Simulation summary

r2SCAN+rVV10 gives HfInTe₅Y in P3 a V/N of 34.4 A^3/atom. r2SCAN+rVV10 predicts that Co₂Se₅Y₂ in Cm has a V/N of 25.0 A^3/atom. r2SCAN+rVV10 gives BiScIrO6 in P212121 a V/N of 12.3 A^3/atom. HSE gives CrFe₃O₆ in Cm a V/N of 10.9 A^3/atom. r²SCAN predicts that BaTiSe3 in Cmc21 has a V/N of 26.4 A^3/atom. r²SCAN predicts that Ru₃Si₂V in P4/nmm has a V/N of 12.7 A^3/atom. r²SCAN gives Ba₃Bi₄Sn₃ in Pm a V/N of 39.9 A^3/atom. r²SCAN gives GeLaLi in F-43m (spin-paired calculation) a V/N of 23.4 A^3/atom. r2SCAN+rVV10 predicts that Hf₂Te₅ in C2/m has a V/N of 31.5 A^3/atom. r²SCAN predicts that CoGa₈Mn in Pm-3m has a V/N of 17.0 A^3/atom. r²SCAN gives Ru7C in P-3m1 a V/N of 12.5 A^3/atom. r2SCAN+U predicts that Cu₂NiO₅W in P-1 has a V/N of 11.5 A^3/atom. r2SCAN+rVV10 gives Au3TaSe4 in P-43m a V/N of 27.2 A^3/atom. r2SCAN+U gives O₆Tc₂Ti in Pbcn (spin-paired calculation) a V/N of 10.3 A^3/atom. r²SCAN predicts that ZnHf2O5 in P21/c has a V/N of 11.5 A^3/atom. r2SCAN+rVV10 gives Al₂RhSe₅ in Pbam a V/N of 22.9 A^3/atom. r²SCAN gives MoNaO₆Re₂ in P-1 a V/N of 11.5 A^3/atom. r²SCAN gives Fe₄LaSi₂ in R-3m a V/N of 15.8 A^3/atom. r²SCAN predicts that Ca₂Ge₂O₈ in R3 has a V/N of 13.8 A^3/atom. r2SCAN+U+rVV10 predicts that CrF₇Mo in C2/c has a V/N of 14.3 A^3/atom. r2SCAN+U predicts that iron(III) titanate in Cc has a V/N of 10.4 A^3/atom. Experimentally, Fe2TiO5 (C2/c) has a volume of 10.43 Å³/atom (diffraction). r2SCAN+rVV10 predicts that CaRbSb in P4/nmm has a V/N of 40.3 A^3/atom. r²SCAN predicts that ZrFeSn2 in Pmmn has a V/N of 20.2 A^3/atom. r2SCAN+rVV10 predicts that SbSiSe4 in R-3m has a V/N of 24.1 A^3/atom. r²SCAN predicts that MnPd₄ in I4/m has a V/N of 14.9 A^3/atom. r²SCAN predicts that Ca₃Ge₄O₁₈Sr₃Ti₂ in P1 has a V/N of 11.0 A^3/atom. r²SCAN predicts that Cs4Fe2Mo2O11 in P21/m has a V/N of 23.9 A^3/atom. r2SCAN+rVV10 gives MnSb₂Zn in P2₁/c a V/N of 23.9 A^3/atom. r2SCAN+rVV10 gives AlSb₄Y₃ in P2/m a V/N of 29.2 A^3/atom. r²SCAN predicts that AuInPdTi in F-43m has a V/N of 17.2 A^3/atom. r2SCAN+rVV10 predicts that HfRu₂Te₆ in Pbca has a V/N of 24.3 A^3/atom. r2SCAN+U predicts that CoO₆Sc₂Zr in I4/mmm has a V/N of 15.6 A^3/atom.